DFT results

crystal	symmetry	case	theory	result	experimental value
chalcopyrite MgGeAs$_{2}$	-	carbon incorporated on the arsenic sublattice	the study of a defect (r2SCAN+rVV10, against HSE06's band edges)	E$_{form}$ (mid-gap Fermi level, growth conditions favoring the defect) 2.24 eV	-
TiSb$_{2}$	I4/mcm, No. 140	-	r²SCAN	atomic volume 21.7 Å3/atom	volume 21.42 Å³/atom (293 K, diffraction)